Simulation summary

HSE gives orthorhombic Cs₂O₈Cl₂ (space group Cmmm) a calculated band gap of 1.5 eV.

HSE predicts that orthorhombic TiAgO₃ (space group Cmmm) has a calculated band gap of 0.0 eV.

r²SCAN+U+rVV10 predicts that orthorhombic MnFeO₃H (space group Pbca) has a calculated band gap of 1.1 eV.

HSE predicts that orthorhombic Y₂CaH₆ (space group Immm) has a calculated band gap of 0.0 eV.

r²SCAN+rVV10 gives rhombohedral MgGeBi₂ (space group R3̄m) a calculated band gap of 0.0 eV.

HSE06+D3 gives orthorhombic Sn₂Cr₂S₅ (space group Pnma) a calculated band gap of 1.1 eV.

HSE predicts that Li5MgAl3TiF20 (space group Cmm2) has a calculated band gap of 6.5 eV.

r²SCAN+U+rVV10 gives monoclinic SnTi₂O₄ (space group P2₁/c) a calculated band gap of 1.2 eV.

r²SCAN gives Li5Nb2O8 (space group P1) a calculated band gap of 1.2 eV.

HSE predicts that orthorhombic Mn₃Ba₄O₁₀ (space group Cmce) has a calculated band gap of 3.7 eV.

HSE predicts that tetragonal GaInCu₂S₄ (space group I4̄) has a calculated band gap of 1.7 eV.

HSEsol gives orthorhombic Pt₃Cs₂Se₄ (space group Fmmm) a calculated band gap of 2.2 eV.

HSE predicts that tetragonal BaTl₂GeTe₄ (space group I4̄2m) has a calculated band gap of 0.8 eV.

r²SCAN predicts that tetragonal Nb₃Ge₅ (space group P4̄2₁m) has a calculated band gap of 0.0 eV.

HSE gives AgSbS2 (space group Fd-3m) a calculated band gap of 0.9 eV. In experiments on AgSbS2 (miargyrite, monoclinic, Cc), the band gap is 1.72 eV (powder, diffuse reflectance spectroscopy).

HSE gives HT-clinoenstatite MgSiO₃ a calculated band gap of 6.6 eV. In experiments on MgSiO3 (enstatite, Pbca), the band gap is 8.8 eV (300 K, normal-incidence specular reflectance).

GGA-PBEsol predicts that hexagonal VScGe (space group P6̄2m) has a calculated band gap of 0.0 eV.

HSE gives rhombohedral Mo₂ZnMgN₄ (space group R3m) a calculated band gap of 0.6 eV.

r²SCAN+rVV10 gives rhombohedral HgMg₄O₅ (space group R3̄m) a calculated band gap of 2.0 eV.

r²SCAN+U gives triclinic GaFe₃O₄F₄ (space group P1) a calculated band gap of 2.9 eV.

GGA-PBEsol predicts that hexagonal MnRe₆B₃ (space group P6₃mc) has a calculated band gap of 0.0 eV.

r²SCAN gives MnFeSi5 (space group P2/m) a calculated band gap of 0.0 eV.

r²SCAN+rVV10 predicts that monoclinic NiSi₂S₅ (space group C2/m) has a calculated band gap of 0.7 eV.

HSE predicts that cubic RhSc₃O₆ (space group Ia3̄) has a calculated band gap of 3.1 eV.

HSE predicts that monoclinic Y₂CaPo₄ (space group P2/c) has a calculated band gap of 1.2 eV.

r²SCAN+rVV10 gives triclinic MoSnAu₂S₆ (space group P1) a calculated band gap of 0.8 eV.

HSE gives cubic MgNaSb (space group F4̄3m) a calculated band gap of 1.8 eV.

r²SCAN predicts that tetragonal BeGe₅Sb₂ (space group P4̄m2) has a calculated band gap of 0.0 eV.

r²SCAN+rVV10 gives orthorhombic MoV₂Se₆ (space group Cmcm) a calculated band gap of 0.0 eV.

r²SCAN gives orthorhombic SnY₂BaSe₆ (space group Pnnm) a calculated band gap of 0.9 eV.

r²SCAN+rVV10 gives AlHTe (space group C2) a calculated band gap of 1.9 eV.

HSE gives Ca5Fe6O14 (space group Cmc21) a calculated band gap of 4.0 eV.